[DFT-LDA] ScNbTe4 (P-6m2): V/N = 26.5 Å3/atom
[DFT (PBEsol)] NaSn2As2 (R-3m), +0.75% biaxial strain in the (0001) plane: V/N = 25.7 Å3/atom [experiment: unstrained NaSn2As2 (R-3m): volume 25.55 Å³/atom (diffraction)]